Cs6Ho21S34Cl (C2/m): calculated and measured properties

### Volume
| source | value | notes |
|---|---|---|
| r²SCAN+rVV10 | 26.89 Å³/atom | calculated |
| experiment | 27.30 Å³/atom | 293 K, diffraction |